crystal; space group; case; method; remark; result; expt.
AuSnBi; F-43m; -; r2SCAN+SOC; -; density of states N(E) averaged over approximately EF ± 0.4 eV 0.392 states/eV per atom; -
CaCd₂SbBr₃; #123; -; DFT-LDA; -; average volume per atom 28.0 Å3/atom; -
(100)-oriented YNbSi surface; #139; 7.9-Å-thick slab; HSE06 hybrid DFT; -; density of states N(E) averaged over approximately EF ± 0.2 eV 0.922 states/eV per atom; -
Ta2VW3; P4/mmm; -; r2SCAN+rVV10; -; density of states N(E) averaged over approximately EF ± 0.4 eV 0.762 states/eV per atom; -
GaS; R-3m; Ru substituting for Ga, 1 in 14; PBEsol+DMFT; -; "largest paramagnetic-state d-shell local moment at long times 0.753 μB; maximum instantaneous local moment of a d shell 1.515 μB"; -
Hf₂InN; #194; Nb_{Hf}, sublattice concentration 1/16; r2SCAN meta-GGA; -; density of states N(E) averaged over approximately EF ± 0.4 eV 0.341 states/eV per atom; -
hexagonal MgB₂; -; Ta_{Mg}, sublattice concentration 1/18; vdW-DF3-opt1; doubtful: it includes the strain energy of another functional's geometry; ΔE_sub -1.74 eV; -
(11-20)-oriented LaPd₂Ga surface; #194; 11.0-Å-thick slab; DFT (PBEsol); -; work function φ 3.61 eV; -
(110)-oriented AgAuPdSn surface; #216; 13.8-Å-thick slab; r2SCAN meta-GGA; -; theoretical E_gap 0.00 eV; -
BaGa2Ge2; Cmcm; (100) surface, 8.8 Å film; HSEsol; -; work function φ 3.26 eV; -
Y₅GeTe₄; #87; -; DFT (PBEsol); -; enthalpy of formation -1.37 eV atom⁻¹; -
MgZn3Bi2Sb2N8; P1; -; MACE-MPA-0+D3(BJ) (machine-learned potential); doubtful: it relaxed to a cell whose proportions differ from the given one's by over 8%; enthalpy of formation 0.07 eV atom⁻¹; -
V5MnRu4; P4/mmm; -; DFT (PBEsol); -; "stiffness matrix element C33 378.3 GPa; stiffness matrix element C44 103.1 GPa; Poisson's ratio from the Hill-averaged bulk and shear moduli 0.342; longitudinal sound speed in the polycrystalline material 6.588 km s⁻¹; transverse acoustic velocity vT in polycrystalline form 3.225 km s⁻¹; Debye temperature (elastic) 461.3 K"; -
BaYMn₄P₄; #123; Sb_{P} (4-fold site), sublattice concentration 1/16; r2SCAN+rVV10; -; "density of states N(E) averaged over approximately EF ± 0.4 eV 0.441 states/eV per atom; spin polarization near EF 5.33 %; total spin moment ms of the cell 33.73 μB; maximum atom-resolved spin moment 2.260 μB"; -
Y₄RuPt₃; #123; La_{Y} (14-fold site), sublattice concentration 1/16; r2SCAN meta-GGA; -; density of states N(E) averaged over approximately EF ± 0.4 eV 0.416 states/eV per atom; -
Sc₃Bi₂Se; #12; -; GAM; -; density of states N(E) averaged over approximately EF ± 0.4 eV 0.472 states/eV per atom; -
(110)-oriented Ag₂GeSbS₄ surface; #31; 10.3-Å-thick slab; optPBE-vdW; -; theoretical E_gap 1.42 eV; -
Zr₂Ta₂WC₅; #8; neutral v_{C} (site 3 of 5), 30-atom supercell; vdW-DF2; -; density of states N(E) averaged over approximately EF ± 0.4 eV 0.322 states/eV per atom; -
Hf₂O; #58; -; SCAN+rVV10; -; density of states N(E) averaged over approximately EF ± 0.4 eV 0.342 states/eV per atom; -
SrTaNO₂; #99; neutral v_{Sr}, 30-atom supercell; DFT (PBEsol); -; "mean outward relaxation of the nearest neighbours around the defect 0.074 angstrom; largest displacement of a host atom 0.209 angstrom"; -
Zr2WGe2; P4/mbm; (100) surface, 6.8 Å film; r2SCAN meta-GGA; -; work function φ 3.97 eV; -
Co₅Te₆; #148; -; r2SCAN meta-GGA; -; "Poisson's ratio from the Hill-averaged bulk and shear moduli 0.280; longitudinal sound speed in the polycrystalline material 4.491 km s⁻¹; transverse acoustic velocity vT in polycrystalline form 2.483 km s⁻¹; Debye temperature (elastic) 310.1 K"; -
Zr2In9; P-3m1; Ta substituting for Zr, 1 in 6; r2SCAN-L; doubtful: it includes the strain energy of another functional's geometry; ΔE_sub 1.96 eV; -
CrPt₂Al₄; #12; Ge_{Al} (11-fold site), sublattice concentration 1/24; MS-B86bl; doubtful: it includes the strain energy of another functional's geometry; ΔE_sub 1.14 eV; -
OsO₂Cl₂; -; neutral Os_{Cl} in a sheet, 20-atom supercell; r2SCAN meta-GGA; doubtful; work function φ 6.56 eV; -
2H-NbSe₂; -; Cl_{Se}, sublattice concentration 1/16; rev-vdW-DF2; doubtful: the cells may differ in a second way, such as a distortion that only some of them made, so their differences needn't come from the stated change; density of states N(E) averaged over approximately EF ± 0.4 eV 0.635 states/eV per atom; -
InAl₅As₆; #146; neutral v_{As} (site 1 of 4), 24 atoms per supercell, pure elements as reference; MS1; doubtful: it includes the strain energy of another functional's geometry; formation enthalpy 4.73 eV; -
Hf3Zn2; P4/mmm; -; optPBE-vdW; doubtful: it includes the strain energy of another functional's geometry; enthalpy of formation -0.15 eV atom⁻¹; -
Cu4Cd2TiSnSe4Te4; Amm2; -; HSE06 hybrid DFT; -; theoretical E_gap 0.96 eV; -
SiP; R-3m; -; r2SCAN+D3(BJ); -; theoretical E_gap 0.66 eV; SiP (Cmc21): band gap = 1.71 eV
Y2RuAgC; P4/mmm; Cd substituting for Ag, 1 in 6; GAM; -; density of states N(E) averaged over approximately EF ± 0.4 eV 0.495 states/eV per atom; -
(11-20)-oriented CdInPSe surface; #160; 8.4-Å-thick slab; r2SCAN+D4; -; E_vac − E_CBM 4.01 eV; -